SCAN predicts that YAuGa in P63/mmc has an E_form of -1.08 eV atom⁻¹. AM05 predicts that Tl4SbBi3 in P-43m has an E_form of 0.19 eV atom⁻¹. r2SCAN+rVV10 predicts that TiPtSSe3 in P3m1 has an E_form of -0.89 eV atom⁻¹. BEEF-vdW gives ordered Sc0.625Ga0.375N in Immm (remark: doubtful: it includes the strain energy of another functional's geometry) an E_form of -1.10 eV atom⁻¹. DFT-PBEsol gives PbZn3S3Te in P3m1 an E_form of -0.51 eV atom⁻¹. r2SCAN+rVV10 predicts that MnFe2In3 in Cmmm has an E_form of 0.11 eV atom⁻¹. r2SCAN+rVV10 gives SiC2O4 in C2/c an E_form of -1.17 eV atom⁻¹. hybrid DFT (HSE06) predicts that SrMg6Y in P4/mmm has an E_form of -0.02 eV atom⁻¹. DFT-PBEsol predicts that VNi2Si2 in P4/mbm has an E_form of -0.51 eV atom⁻¹. vdW-DF3-opt2 predicts that IrRhPt10 in I4/mmm has an E_form of 0.01 eV atom⁻¹. r2SCAN+D3(BJ)-ATM gives MgZrTiO5 in Cmc21 an E_form of -3.40 eV atom⁻¹. PET-MAD-S 1.6+D3(BJ) (machine-learned potential) predicts that Sn5GeAs6 in Cm has an E_form of -0.06 eV atom⁻¹. Measurements on LaGa2 (P6/mmm) find a formation enthalpy of -208 kJ/mol (give or take 0.025, by direct synthesis calorimetry). DFT (r2SCAN) predicts that LaGa2 in Fd-3m has an E_form of -0.64 eV atom⁻¹. WC predicts that Hf3SnS8 in P2 (remark: doubtful: it includes the strain energy of another functional's geometry) has an E_form of -1.19 eV atom⁻¹. DFT (LDA) predicts that Ca3ZnO in Pm-3m has an E_form of -1.37 eV atom⁻¹. DFT (LDA) predicts that MgScGa2 in P4/mmm has an E_form of -0.52 eV atom⁻¹. DFT-PBEsol gives Ag2CaSnSe4 in I-42m an E_form of -0.59 eV atom⁻¹. DFT (r2SCAN) predicts that BeMg3SeTeS2 in Cm has an E_form of -1.29 eV atom⁻¹. hybrid DFT (HSE06) gives Hf6Nb2WIn3 in Cmmm an E_form of -0.17 eV atom⁻¹. PET-MAD-S 1.6 (machine-learned potential) gives ordered Si2.5Ge0.5P4 in Cc an E_form of 0.00 eV atom⁻¹. r2SCAN+rVV10 gives ScZrTaO6 in P42nm an E_form of -3.58 eV atom⁻¹. SevenNet-0 (machine-learned potential) gives ordered LiGaS0.5Se1.5 in C2 an E_form of -0.94 eV atom⁻¹. OFR2 gives Ba2Ag3In in Cm (remark: doubtful: it includes the strain energy of another functional's geometry) an E_form of -0.31 eV atom⁻¹. MACE-MPA-0 (machine-learned potential) predicts that LaNbSe4 in C2/c has an E_form of -1.15 eV atom⁻¹. DFT (r2SCAN) gives LaAuMgSb2 in P3m1 an E_form of -0.84 eV atom⁻¹. DFT-PBEsol gives AgCuIn2Bi2 in F222 an E_form of 0.06 eV atom⁻¹. MS-B86bl gives Zr2AgAl in Pmmm an E_form of -0.28 eV atom⁻¹. DFT (r2SCAN) predicts that CaZnOS in P63mc has an E_form of -2.10 eV atom⁻¹. PBEsol+D3(BJ) gives Ga2GeS in I-42d (remark: doubtful: it includes the strain energy of another functional's geometry) an E_form of -0.33 eV atom⁻¹. hybrid DFT (HSE06) predicts that PbZrO3 in R-3 (remark: doubtful: it relaxed to a cell whose proportions differ from the given one's by over 8%) has an E_form of -2.54 eV atom⁻¹. MACE-MPA-0 (machine-learned potential) gives Ta2Nb3CN4 in P3m1 an E_form of -0.88 eV atom⁻¹. MACE-MPA-0 (machine-learned potential) gives Mo2CP in P63/mmc an E_form of -0.38 eV atom⁻¹.